Relaxed structures from a DFT study of interstitial Au in PbZrO3 (Pbam)

They can include metastable forms and reference structures, such as a clean host or a free molecule. Learned potentials proposed many of the starting structures, and made any amorphous part.

A periodic cell (AuO96Pb32Zr32, charge -3), relaxed in r2SCAN:
161
Lattice="0 11.8259 -8.2202 0 -11.8259 -8.2202 -11.8314 0 -8.2202" pbc="T T T"
O -11.829 0.007 -23.242
Zr -10.369 -1.466 -22.534
O -8.886 0.011 -22.546
O -9.809 -1.928 -20.55
Au -11.828 0.02 -20.542
Pb -9.891 1.803 -20.547
O -10.255 4.148 -20.549
O -5.868 0.029 -18.801
Zr -10.364 -1.469 -18.566
Zr -10.379 -7.353 -18.477
O -8.9 0.027 -18.547
Zr -7.4 1.467 -18.518
Zr -10.425 4.497 -18.479
O -9.086 -3.148 -18.293
O -6.151 -2.797 -18.304
O -11.65 2.858 -18.333
O -8.657 3.117 -18.28
O -5.732 2.838 -18.166
Pb -7.158 -1.469 -16.452
O -7.083 1.154 -16.457
Pb -7.663 4.356 -16.464
O -7.725 7.103 -16.451
Pb -10.128 7.672 -16.452
Pb -10.661 -10.344 -16.442
Pb -7.665 -7.467 -16.41
O -10.074 -7.11 -16.444
O -7.719 -4.729 -16.429
Pb -10.131 -4.147 -16.437
O -10.424 -1.711 -16.432
O -4.755 -1.176 -16.425
Pb -10.655 1.47 -16.441
Pb -4.684 1.472 -16.425
O -10.071 4.722 -16.438
O -10.431 10.109 -16.445
O -6.12 -2.833 -14.691
O -11.827 0.002 -14.659
O -8.67 -8.72 -14.606
O -3.203 -3.147 -14.611
O -5.7 2.795 -14.591
O -8.647 3.108 -14.648
O -2.76 3.138 -14.586
O -9.109 8.661 -14.578
O -11.657 -8.959 -14.545
O -0.229 -2.838 -14.484
Zr -7.402 -10.356 -14.36
Zr -4.501 -7.401 -14.387
Zr -10.423 -7.329 -14.399
Zr -7.34 -4.43 -14.39
O -9.081 -3.127 -14.422
Zr -4.427 -1.477 -14.368
Zr -10.296 -1.433 -14.383
O -8.879 0.012 -14.368
Zr -7.432 1.47 -14.378
O -11.612 2.822 -14.426
Zr -10.376 4.466 -14.405
Zr -4.48 4.453 -14.409
Zr -7.364 7.361 -14.411
O -2.923 -0.047 -14.334
Zr -1.475 1.465 -14.323
O -5.912 5.921 -14.279
O -5.917 -5.911 -14.228
O -11.812 5.898 -14.234
O -5.953 -0.028 -14.079
O -8.86 -5.921 -13.97
O -2.974 -5.923 -13.98
O -8.836 5.882 -13.976
O -2.992 5.923 -13.979
Pb -1.899 -1.814 -12.367
Pb -4.684 -10.4 -12.327
O -6.915 -9.95 -12.33
O -4.418 -7.722 -12.329
Pb -1.84 -7.432 -12.321
Pb -7.63 -7.261 -12.319
Pb -4.189 -4.55 -12.34
Pb -10.006 -4.408 -12.337
O -1.6 -4.188 -12.332
O -7.434 -4.11 -12.33
O -4.887 -1.871 -12.328
O -10.627 -1.538 -12.33
Pb -7.131 -1.436 -12.339
Pb -4.612 1.612 -12.308
Pb -10.631 1.712 -12.322
O -7.362 1.781 -12.329
O -2.015 1.911 -12.333
O -10.104 4.025 -12.332
O -4.331 4.059 -12.331
Pb -7.685 4.444 -12.318
Pb -1.815 4.351 -12.322
Pb -4.159 7.376 -12.342
Pb -10.03 7.466 -12.342
O -7.517 7.758 -12.331
O -4.478 10.028 -12.331
Pb -7.23 10.195 -12.341
O -8.869 -5.915 -10.691
O -2.986 -5.913 -10.678
O -8.848 5.892 -10.687
O -3.003 5.93 -10.684
O -5.976 -0.044 -10.579
O -5.938 -5.929 -10.433
O -0.002 -5.947 -10.435
O -5.933 5.898 -10.387
O -0.022 5.926 -10.444
Zr -1.544 -10.401 -10.276
O -2.767 -8.711 -10.25
Zr -4.503 -7.398 -10.271
Zr -1.418 -4.502 -10.263
Zr -7.341 -4.428 -10.273
Zr -4.43 -1.475 -10.291
Zr -10.301 -1.435 -10.275
O -8.905 0.034 -10.293
O -2.954 -0.024 -10.35
Zr -7.437 1.466 -10.278
Zr -1.479 1.463 -10.336
Zr -4.481 4.458 -10.252
Zr -7.364 7.366 -10.251
Zr -1.464 7.351 -10.262
O -0.233 8.997 -10.264
Zr -4.405 10.347 -10.281
O -9.07 -3.116 -10.235
O -0.191 -2.865 -10.151
O -11.598 2.812 -10.25
O -3.175 -3.118 -10.067
O -5.677 2.773 -10.087
O -2.746 3.152 -10.09
O -6.104 -2.849 -9.957
O -8.63 3.125 -10.026
O -3.2 8.7 -10.02
O -0.005 0 -9.641
Pb -4.172 -4.371 -8.251
O -1.443 -10.132 -8.234
Pb -1.712 -7.688 -8.223
O -4.122 -7.105 -8.231
O -1.764 -4.717 -8.217
Pb -7.156 -1.472 -8.213
Pb -1.161 -1.478 -8.216
O -4.756 -1.172 -8.235
O -7.086 1.16 -8.203
Pb -4.686 1.473 -8.222
O -1.464 1.686 -8.213
Pb -1.712 4.134 -8.214
O -4.122 4.709 -8.211
O -1.763 7.102 -8.228
Pb -4.179 7.458 -8.205
Pb -1.165 10.358 -8.221
O -5.745 2.85 -6.495
O -3.215 -3.139 -6.417
O -6.171 -2.779 -6.352
Zr -1.463 -4.478 -6.182
O -0.242 -2.821 -6.178
Zr -4.403 -1.477 -6.159
Zr -1.541 1.425 -6.166
O -2.778 3.103 -6.189
Zr -1.42 7.314 -6.187
O -2.93 -0.052 -6.129
O -0.007 -5.884 -5.998
O -5.854 0.042 -5.865
O -1.75 -4.033 -4.112
Pb -1.211 -1.721 -4.112
O -1.2 1.545 -4.111
O -2.948 -0.034 -2.088
O -0.008 -0.006 -1.786

A periodic cell (AuO96Pb32Zr32, charge -2, atomic moments summing to 0.6 μB), relaxed in r2SCAN:
161
Lattice="0 11.8259 -8.2202 0 -11.8259 -8.2202 -11.8314 0 -8.2202" pbc="T T T"
Zr -10.354 -1.476 -22.545
O -8.886 0.008 -22.526
O -9.856 -1.951 -20.55
O -10.205 4.218 -20.551
Au -11.829 0.009 -20.548
Pb -9.953 1.891 -20.545
O -5.902 0 -18.846
O -11.829 -5.949 -18.654
Zr -10.353 -1.478 -18.555
O -8.893 0.016 -18.574
Zr -10.375 -7.357 -18.485
Zr -7.41 1.454 -18.475
O -11.614 2.83 -18.461
Zr -10.419 4.508 -18.473
O -9.07 -3.138 -18.281
O -6.123 -2.81 -18.278
O -8.662 3.101 -18.3
O -5.711 2.803 -18.217
Pb -10.684 -10.348 -16.45
Pb -7.158 -1.499 -16.463
O -7.706 7.103 -16.453
Pb -10.101 7.66 -16.459
Pb -7.673 -7.458 -16.431
O -10.082 -7.128 -16.444
O -7.704 -4.722 -16.427
Pb -10.102 -4.164 -16.425
O -10.453 -1.734 -16.433
O -4.764 -1.147 -16.434
O -7.061 1.142 -16.446
Pb -10.683 1.474 -16.432
Pb -4.667 1.498 -16.418
Pb -7.672 4.367 -16.445
O -10.08 4.698 -16.437
O -10.46 10.089 -16.445
O 0.001 -0.001 -15.012
O -6.113 -2.815 -14.669
O -11.828 -0.003 -14.667
O -8.671 -8.732 -14.584
O -3.17 -3.11 -14.581
O -5.701 2.797 -14.596
O -8.635 3.11 -14.648
O -2.758 3.134 -14.596
O -9.079 8.682 -14.597
O -11.622 -8.99 -14.425
Zr -4.5 -7.397 -14.39
Zr -10.419 -7.32 -14.407
Zr -7.331 -4.432 -14.39
O -9.071 -3.127 -14.433
O -0.222 -2.832 -14.391
Zr -4.416 -1.46 -14.405
Zr -10.285 -1.438 -14.378
O -8.867 0.006 -14.375
Zr -7.428 1.468 -14.37
O -11.597 2.812 -14.389
Zr -10.374 4.467 -14.395
Zr -4.478 4.452 -14.398
Zr -7.354 7.368 -14.4
O -2.937 -0.02 -14.305
Zr -1.479 1.473 -14.329
O -5.916 5.911 -14.289
O -5.918 -5.917 -14.222
O -11.819 5.886 -14.23
O -8.852 -5.914 -13.993
O -2.98 -5.92 -14.001
O -5.931 -0.014 -14.031
O -8.835 5.883 -14.001
O -2.995 5.935 -14.006
Pb -4.768 -10.357 -12.324
O -7.083 -9.991 -12.331
O -4.399 -7.712 -12.33
Pb -1.832 -7.41 -12.324
Pb -7.625 -7.263 -12.326
Pb -4.195 -4.555 -12.334
Pb -10 -4.422 -12.334
O -1.639 -4.236 -12.33
O -7.432 -4.125 -12.33
Pb -1.852 -1.898 -12.345
O -4.739 -1.844 -12.33
O -10.61 -1.532 -12.33
Pb -7.058 -1.46 -12.336
Pb -4.583 1.562 -12.323
Pb -10.623 1.717 -12.33
O -7.376 1.8 -12.33
O -1.962 1.946 -12.33
O -10.079 4.03 -12.33
O -4.317 4.071 -12.33
Pb -7.678 4.443 -12.327
Pb -1.8 4.355 -12.328
Pb -4.154 7.382 -12.334
Pb -10.033 7.465 -12.334
O -7.512 7.75 -12.33
O -4.453 10.014 -12.331
Pb -7.249 10.258 -12.336
O -8.855 -5.912 -10.667
O -2.984 -5.917 -10.659
O -8.839 5.887 -10.659
O -2.999 5.938 -10.656
O -5.939 -0.021 -10.629
O -5.927 -5.926 -10.438
O -2.948 -0.009 -10.357
O -5.923 5.903 -10.37
O -0.013 5.933 -10.436
Zr -1.541 -10.391 -10.282
Zr -4.501 -7.396 -10.27
Zr -1.412 -4.51 -10.252
Zr -7.331 -4.431 -10.271
O -0.206 -2.843 -10.258
Zr -4.415 -1.461 -10.258
Zr -10.287 -1.439 -10.281
O -8.878 0.014 -10.282
Zr -7.429 1.466 -10.29
Zr -1.479 1.473 -10.331
O -11.593 2.808 -10.273
Zr -4.478 4.454 -10.262
Zr -7.354 7.369 -10.261
Zr -1.456 7.353 -10.267
O -0.23 9.006 -10.28
Zr -4.401 10.355 -10.292
O -2.757 -8.704 -10.232
O -9.065 -3.122 -10.222
O -3.16 -3.102 -10.079
O -5.692 2.788 -10.069
O -2.751 3.14 -10.066
O -6.103 -2.825 -9.986
O -8.63 3.114 -10.013
O -3.193 8.712 -10.011
O 0 -0.004 -9.649
O -1.386 -10.101 -8.229
Pb -1.73 -7.667 -8.235
O -4.131 -7.121 -8.233
O -1.745 -4.7 -8.217
Pb -4.158 -4.366 -8.227
Pb -7.156 -1.498 -8.203
Pb -1.14 -1.475 -8.198
O -4.764 -1.147 -8.227
O -7.061 1.141 -8.215
Pb -4.668 1.497 -8.238
O -1.383 1.725 -8.213
Pb -1.73 4.159 -8.201
O -4.13 4.706 -8.208
O -1.745 7.126 -8.224
Pb -4.159 7.459 -8.219
Pb -1.141 10.354 -8.241
O -3.199 -3.118 -6.43
O -6.133 -2.802 -6.377
O -5.721 2.812 -6.45
Zr -1.456 -4.474 -6.175
O -0.234 -2.816 -6.161
O -2.951 -0.02 -6.154
Zr -1.54 1.435 -6.158
Zr -7.41 1.455 -6.184
O -2.764 3.116 -6.212
Zr -1.413 7.311 -6.19
Zr -4.4 -1.47 -6.15
O -0.005 -5.885 -6.004
O -5.895 0.007 -5.816
O -1.758 -4.036 -4.111
Pb -1.204 -1.721 -4.11
O -1.213 1.533 -4.11
O -2.961 -0.011 -2.069
O -0.005 -0.008 -1.773

A periodic cell (AuO96Pb32Zr32, atomic moments summing to 0.8 μB), relaxed in r2SCAN:
161
Lattice="0 11.8259 -8.2202 0 -11.8259 -8.2202 -11.8314 0 -8.2202" pbc="T T T"
O -8.805 -0.029 -22.492
O -11.758 0.046 -22.262
O -10.356 -1.795 -20.551
Pb -10.619 1.425 -20.552
O -10.223 4.075 -20.551
O -5.904 0.01 -18.899
O -11.756 0.047 -18.839
O -11.826 -5.913 -18.623
O -8.802 -0.032 -18.609
Zr -10.405 -7.379 -18.492
Zr -10.252 -1.444 -18.462
Zr -7.423 1.489 -18.496
Zr -10.406 4.456 -18.499
O -6.125 -2.812 -18.273
O -5.722 2.82 -18.286
O -8.691 3.097 -18.259
O -9.07 -3.113 -18.229
O -11.657 2.864 -18.144
Pb -10.582 -10.297 -16.471
Pb -7.163 -1.526 -16.466
O -4.809 -1.148 -16.464
Pb -7.654 4.392 -16.45
Pb -10.091 7.436 -16.451
Pb -7.654 -7.433 -16.433
O -10.033 -7.014 -16.441
O -7.709 -4.795 -16.441
Pb -10.09 -4.389 -16.429
O -10.657 -1.166 -16.438
O -7.088 1.158 -16.446
Pb -10.581 1.529 -16.412
Pb -4.655 1.476 -16.39
O -10.033 4.811 -16.441
O -7.709 7.029 -16.44
O -11.652 -8.965 -14.735
O -6.094 -2.845 -14.708
O -2.939 -0.027 -14.74
O -8.687 3.105 -14.665
O -9.066 8.717 -14.656
O -8.687 -8.726 -14.622
O -9.059 -3.102 -14.619
O -3.164 -3.087 -14.612
O -11.627 2.821 -14.621
O -2.754 3.082 -14.614
O -0.194 -2.808 -14.538
O -5.729 2.823 -14.549
Zr -7.422 -10.338 -14.386
Zr -10.406 -7.369 -14.384
Zr -4.49 -7.392 -14.386
Zr -7.336 -4.45 -14.383
Zr -10.321 -1.489 -14.387
Zr -4.442 -1.481 -14.407
Zr -7.497 1.445 -14.42
Zr -1.458 1.494 -14.407
Zr -10.405 4.447 -14.389
Zr -4.478 4.485 -14.411
Zr -7.342 7.384 -14.388
Zr -10.252 10.382 -14.42
O -8.924 0.016 -14.279
O -11.828 5.911 -14.259
O -5.917 5.922 -14.258
O -5.909 -5.914 -14.232
O -8.871 -5.911 -14.002
O -2.943 -5.928 -14.035
O -5.964 -0.021 -14.044
O -8.87 5.91 -13.983
O -2.971 5.932 -14.044
Pb -4.759 -10.349 -12.332
O -7.24 -9.977 -12.331
O -4.255 -7.74 -12.331
Pb -7.716 -7.385 -12.332
Pb -1.797 -7.365 -12.332
Pb -4.149 -4.456 -12.328
Pb -10.028 -4.429 -12.33
O -7.522 -4.067 -12.331
O -1.644 -4.146 -12.331
O -4.756 -1.968 -12.331
O -10.492 -1.84 -12.33
Pb -0.923 -1.81 -12.331
Pb -7.1 -1.427 -12.33
Au -2.923 0.083 -12.33
Pb -10.648 1.45 -12.331
O -7.42 1.793 -12.331
Pb -5.01 1.829 -12.331
O -1.09 2.024 -12.331
O -10.184 4.075 -12.331
O -4.272 4.156 -12.331
Pb -7.744 4.459 -12.333
Pb -1.755 4.476 -12.335
Pb -10.004 7.377 -12.328
Pb -4.118 7.381 -12.329
O -7.566 7.753 -12.331
O -4.566 9.983 -12.331
Pb -7.095 10.373 -12.33
O -8.869 -5.913 -10.66
O -8.868 5.908 -10.678
O -2.941 -5.929 -10.626
O -5.963 -0.021 -10.617
O -2.969 5.93 -10.617
O -5.907 -5.912 -10.43
O -8.923 0.013 -10.384
O -5.915 5.924 -10.403
O -0.003 5.919 -10.433
Zr -1.525 -10.357 -10.288
Zr -4.491 -7.392 -10.276
Zr -7.336 -4.451 -10.278
Zr -1.435 -4.475 -10.25
Zr -10.322 -1.489 -10.274
Zr -4.442 -1.481 -10.254
Zr -1.458 1.494 -10.255
Zr -4.478 4.484 -10.251
Zr -7.342 7.383 -10.273
Zr -1.423 7.397 -10.276
Zr -4.389 10.364 -10.287
Zr -7.498 1.445 -10.242
O -3.168 -3.091 -10.051
O -0.197 -2.805 -10.124
O -5.733 2.824 -10.111
O -0.196 9.013 -10.087
O -2.762 -8.739 -10.01
O -9.064 -3.106 -10.043
O -6.098 -2.843 -9.956
O -11.63 2.823 -10.041
O -8.692 3.101 -9.993
O -2.759 3.077 -10.043
O -3.16 8.736 -10.017
O -2.936 -0.031 -9.922
Pb -1.272 -1.458 -8.269
Pb -4.655 1.477 -8.273
O -1.109 -10.688 -8.244
Pb -1.727 -7.448 -8.225
O -4.142 -7.057 -8.223
O -1.773 -4.76 -8.219
Pb -4.186 -4.373 -8.214
Pb -7.163 -1.526 -8.194
O -10.658 -1.166 -8.224
O -4.808 -1.15 -8.197
O -1.108 1.136 -8.198
O -7.089 1.157 -8.216
Pb -1.726 4.377 -8.218
O -4.141 4.77 -8.218
O -1.773 7.066 -8.223
Pb -4.187 7.452 -8.226
Pb -1.273 10.367 -8.172
O -3.156 -3.087 -6.425
O -6.121 -2.814 -6.388
O -0.192 -2.816 -6.354
O -5.718 2.817 -6.376
O -2.758 3.09 -6.43
Zr -1.423 -4.428 -6.166
Zr -4.388 -1.462 -6.154
Zr -1.524 1.468 -6.154
Zr -1.435 7.351 -6.191
O -2.952 -0.002 -6.071
O -0.006 -5.91 -6.007
O -5.904 0.009 -5.763
O 0.001 0 -5.765
O -1.667 -4.088 -4.111
Pb -1.15 -1.478 -4.109
O -1.345 1.846 -4.111
O 0.001 0.001 -2.456
O -2.953 -0.002 -2.149

A periodic cell (AuO96Pb32Zr32, charge +2, atomic moments summing to 0.9 μB), relaxed in r2SCAN:
161
Lattice="0 11.8259 -8.2202 0 -11.8259 -8.2202 -11.8314 0 -8.2202" pbc="T T T"
O -8.83 -0.009 -22.478
O -11.772 0.043 -22.233
O -10.438 -1.824 -20.551
Pb -10.597 1.406 -20.552
O -10.238 4.072 -20.551
O -11.771 0.044 -18.867
O -5.918 0.002 -18.884
O -8.829 -0.011 -18.624
Zr -10.417 -7.374 -18.495
Zr -10.26 -1.435 -18.452
Zr -7.43 1.495 -18.504
Zr -10.401 4.47 -18.501
O -5.711 2.808 -18.255
O -8.686 3.107 -18.26
O -11.65 -9 -18.236
O -9.061 -3.088 -18.231
O -6.116 -2.815 -18.237
O -11.641 2.862 -18.138
Pb -10.585 -10.293 -16.499
Pb -7.178 -1.525 -16.496
Pb -7.666 -7.426 -16.444
O -10.037 -7.013 -16.443
O -7.725 -4.802 -16.443
Pb -10.097 -4.392 -16.443
O -10.679 -1.168 -16.439
O -4.753 -1.105 -16.445
O -1.177 1.112 -16.446
O -7.083 1.173 -16.441
Pb -10.585 1.532 -16.384
Pb -4.675 1.515 -16.411
Pb -7.666 4.4 -16.44
O -10.037 4.813 -16.439
O -7.726 7.023 -16.439
Pb -10.098 7.434 -16.437
O -10.679 10.658 -16.442
O -11.638 -8.966 -14.743
O -6.124 -2.849 -14.739
O -8.703 3.094 -14.652
O -9.057 8.74 -14.651
O -8.682 -8.716 -14.62
O -9.079 -3.103 -14.62
O -3.187 -3.091 -14.612
O -11.647 2.824 -14.645
O -2.742 3.101 -14.614
O -0.227 -2.781 -14.51
O -5.704 2.79 -14.513
Zr -7.429 -10.33 -14.378
Zr -10.401 -7.356 -14.38
Zr -4.498 -7.39 -14.379
Zr -7.36 -4.462 -14.38
Zr -10.332 -1.488 -14.377
Zr -4.513 -1.541 -14.412
O -2.964 0.005 -14.375
Zr -7.503 1.443 -14.429
Zr -1.415 1.55 -14.413
Zr -10.417 4.452 -14.387
Zr -4.472 4.485 -14.411
Zr -7.344 7.382 -14.387
Zr -10.259 10.391 -14.429
O -8.929 0.014 -14.259
O -5.917 5.919 -14.256
O -5.917 -5.912 -14.23
O -8.88 -5.91 -14
O -2.952 -5.917 -14.01
O -5.984 -0.029 -14.01
O -8.879 5.916 -13.99
O -2.977 5.925 -14.009
Pb -4.74 -10.37 -12.331
O -7.236 -9.969 -12.331
O -4.279 -7.749 -12.33
Pb -7.716 -7.39 -12.331
Pb -1.797 -7.4 -12.332
Pb -4.178 -4.481 -12.329
Pb -10.047 -4.429 -12.33
O -7.523 -4.064 -12.331
O -1.628 -4.077 -12.331
O -4.787 -1.98 -12.331
O -10.525 -1.85 -12.33
Pb -0.895 -1.819 -12.331
Pb -7.162 -1.404 -12.33
Au -2.963 0.004 -12.33
Pb -10.677 1.457 -12.331
O -7.326 1.834 -12.33
Pb -5.037 1.821 -12.33
O -1.141 1.989 -12.33
O -10.209 4.086 -12.331
O -4.303 4.085 -12.33
Pb -7.739 4.474 -12.332
Pb -1.753 4.494 -12.332
Pb -10.021 7.36 -12.33
Pb -4.133 7.411 -12.33
O -7.551 7.748 -12.33
O -4.592 9.991 -12.33
Pb -7.087 10.377 -12.33
O -8.878 -5.911 -10.661
O -2.951 -5.918 -10.651
O -5.984 -0.029 -10.651
O -8.879 5.915 -10.671
O -2.975 5.924 -10.652
O -5.915 -5.909 -10.432
O -0.01 -5.909 -10.407
O -8.928 0.013 -10.401
O -5.917 5.92 -10.406
O -0.011 5.922 -10.436
Zr -1.541 -10.358 -10.28
Zr -4.499 -7.39 -10.282
Zr -7.361 -4.462 -10.281
Zr -1.458 -4.478 -10.25
Zr -10.333 -1.488 -10.284
O -2.965 0.004 -10.285
Zr -4.472 4.486 -10.251
Zr -7.344 7.382 -10.274
Zr -1.432 7.398 -10.283
Zr -4.39 10.367 -10.28
O -0.229 -2.779 -10.151
Zr -4.514 -1.541 -10.248
Zr -7.504 1.443 -10.232
Zr -1.416 1.55 -10.248
O -3.191 -3.095 -10.051
O -5.707 2.791 -10.148
O -2.763 -8.724 -10.028
O -9.083 -3.105 -10.042
O -8.707 3.091 -10.007
O -2.745 3.098 -10.045
O -3.17 8.73 -10.031
O -0.224 9.03 -10.038
O -6.128 -2.847 -9.923
Pb -4.675 1.515 -8.252
Pb -1.726 -7.439 -8.239
O -4.144 -7.063 -8.225
O -1.786 -4.751 -8.216
Pb -4.206 -4.381 -8.202
Pb -7.178 -1.525 -8.163
Pb -1.255 -1.504 -8.249
O -4.753 -1.106 -8.216
O -1.177 1.112 -8.215
O -7.082 1.172 -8.22
Pb -1.725 4.388 -8.203
O -4.144 4.763 -8.216
O -1.786 7.075 -8.225
Pb -4.205 7.444 -8.238
Pb -1.255 10.321 -8.191
O -3.168 -3.094 -6.411
O -6.113 -2.816 -6.424
O -0.221 -2.798 -6.404
O -5.709 2.806 -6.405
O -2.76 3.103 -6.412
Zr -1.431 -4.428 -6.158
Zr -4.39 -1.459 -6.161
Zr -1.541 1.468 -6.161
Zr -1.458 7.347 -6.191
O -0.013 -5.906 -6.005
O -2.965 0.004 -6.028
O -0.01 5.916 -6.034
O -5.918 0.002 -5.777
O -0.011 0.006 -5.778
O -1.652 -4.068 -4.111
Pb -1.19 -1.45 -4.11
O -1.338 1.845 -4.11
O -0.011 0.007 -2.442
O -2.965 0.004 -2.193

A periodic cell (AuO96Pb32Zr32, charge +4, atomic moments summing to 0.9 μB), relaxed in r2SCAN:
161
Lattice="0 11.8259 -8.2202 0 -11.8259 -8.2202 -11.8314 0 -8.2202" pbc="T T T"
O -8.868 -0.055 -22.448
O -11.816 -0.027 -22.19
O -10.514 -1.877 -20.541
Pb -10.59 1.425 -20.455
O -10.18 4.05 -20.549
O -11.824 -0.019 -18.881
O -8.893 -0.031 -18.665
O -5.807 0.107 -18.728
O -11.795 5.915 -18.659
O -11.759 -5.877 -18.575
Zr -10.386 -7.384 -18.496
Zr -10.3 -1.512 -18.481
O -2.985 -0.001 -18.5
Zr -7.519 1.45 -18.502
Zr -10.39 4.447 -18.498
O -6.148 -2.766 -18.305
O -5.803 2.897 -18.312
O -11.697 -8.964 -18.211
O -9.094 -3.136 -18.249
O -11.64 2.817 -18.245
O -8.714 3.071 -18.249
Pb -4.583 1.339 -17.193
Pb -10.554 -10.326 -16.512
Pb -7.139 -1.451 -16.473
O -7.153 1.161 -16.454
Pb -7.644 4.352 -16.476
Pb -7.668 -7.448 -16.426
O -10.011 -7.018 -16.429
O -7.694 -4.767 -16.431
Pb -10.113 -4.435 -16.43
O -10.669 -1.168 -16.433
O -4.704 -1.239 -16.446
O -1.112 1.065 -16.432
Pb -10.589 1.513 -16.393
O -10.031 4.784 -16.442
O -7.672 7.059 -16.438
Pb -10.093 7.403 -16.45
O -11.661 -8.967 -14.662
O -8.678 3.092 -14.652
O -8.697 -8.746 -14.636
O -9.103 -3.147 -14.589
O -6.158 -2.754 -14.589
O -0.205 -2.819 -14.599
O -11.626 2.807 -14.618
O -5.771 2.896 -14.554
O -2.92 2.9 -14.619
O -9.079 8.703 -14.639
O -3.165 -3.179 -14.546
Zr -7.509 -10.386 -14.383
Zr -10.384 -7.369 -14.372
Zr -4.491 -7.355 -14.36
Zr -7.353 -4.448 -14.385
Zr -4.417 -1.626 -14.4
Zr -10.285 -1.496 -14.385
Zr -7.509 1.464 -14.373
Au -4.356 1.476 -14.41
Zr -1.311 1.468 -14.373
Zr -10.384 4.44 -14.383
Zr -7.371 7.384 -14.384
Zr -10.307 10.31 -14.386
O -8.864 -0.03 -14.272
O -2.963 0.002 -14.276
Zr -4.469 4.588 -14.348
O -11.733 -5.848 -14.233
O -5.847 -5.837 -14.231
O -11.812 5.887 -14.241
O -5.88 5.982 -14.202
O -5.8 0.096 -14.138
O -2.905 -5.961 -14.034
O -8.809 -5.949 -13.984
O -11.814 -0.001 -14.002
O -2.856 5.82 -14.028
O -8.844 5.894 -13.985
Pb -4.79 -10.317 -12.5
Pb -1.758 -7.373 -12.405
Pb -4.098 -4.44 -12.35
Pb -10.653 1.447 -12.381
Pb -7.095 10.249 -12.418
O -7.262 -10.058 -12.335
O -4.24 -7.707 -12.318
Pb -7.709 -7.404 -12.335
Pb -10.042 -4.437 -12.35
O -1.61 -4.159 -12.316
O -7.536 -4.034 -12.325
O -10.512 -1.857 -12.325
O -4.624 -1.859 -12.333
Pb -1.12 -1.542 -12.285
O -7.38 1.785 -12.321
O -1.302 1.83 -12.323
O -10.184 4.055 -12.321
O -4.257 4.11 -12.307
Pb -7.706 4.412 -12.328
Pb -10.042 7.349 -12.304
Pb -4.076 7.462 -12.338
O -7.573 7.804 -12.325
O -4.606 10.004 -12.332
Pb -7.077 -1.575 -12.2
Pb -1.76 4.441 -12.219
Pb -4.498 1.587 -11.6
O -8.817 -5.949 -10.653
O -11.816 -0.004 -10.651
O -8.827 5.882 -10.662
O -5.875 0.031 -10.569
O -2.894 5.85 -10.59
O -2.809 -6.077 -10.523
O -5.839 -5.83 -10.431
O -8.868 -0.046 -10.359
O -2.994 0.028 -10.444
O -5.877 5.985 -10.401
Zr -4.498 -7.334 -10.287
Zr -7.352 -4.458 -10.271
Zr -1.399 -4.461 -10.272
Zr -10.311 -1.502 -10.264
Zr -4.371 -1.528 -10.262
Zr -7.503 1.447 -10.295
Zr -4.494 4.537 -10.263
Zr -7.363 7.392 -10.264
Zr -1.387 7.366 -10.265
Zr -4.383 10.248 -10.294
Zr -1.452 1.455 -10.249
O -3.18 -3.172 -10.094
O -0.228 -2.794 -10.055
O -6.176 -2.739 -10.114
O -5.706 2.814 -10.072
O -2.828 3.004 -10.103
O -3.169 8.644 -10.108
O -9.08 -3.125 -10.035
O -8.711 3.067 -9.976
O -0.203 9.013 -10.025
O -2.911 -8.902 -9.918
Pb -1.782 -7.357 -8.371
O -4.152 -7.001 -8.196
O -1.787 -4.754 -8.205
Pb -4.176 -4.395 -8.215
Pb -7.158 -1.505 -8.206
Pb -1.205 -1.521 -8.19
O -4.71 -1.247 -8.221
O -10.673 -1.142 -8.21
O -1.16 1.116 -8.206
O -7.107 1.164 -8.208
Pb -1.753 4.368 -8.195
O -4.132 4.773 -8.208
O -1.78 7.044 -8.213
Pb -4.162 7.35 -8.226
Pb -1.218 10.324 -8.232
Pb -4.746 1.47 -8.064
O -0.232 -2.781 -6.364
O -2.768 3.08 -6.398
O -3.189 -3.171 -6.319
O -6.172 -2.758 -6.317
O -5.72 2.818 -6.316
Zr -1.39 -4.467 -6.155
Zr -4.367 -1.49 -6.174
Zr -1.527 1.454 -6.151
Zr -1.385 7.354 -6.167
O -2.951 -0.015 -6.032
O -5.862 0.041 -5.883
Pb -1.124 -1.511 -4.157
O -1.607 -4.122 -4.102
O -1.327 1.828 -4.099
Zr -1.465 1.444 -2.062
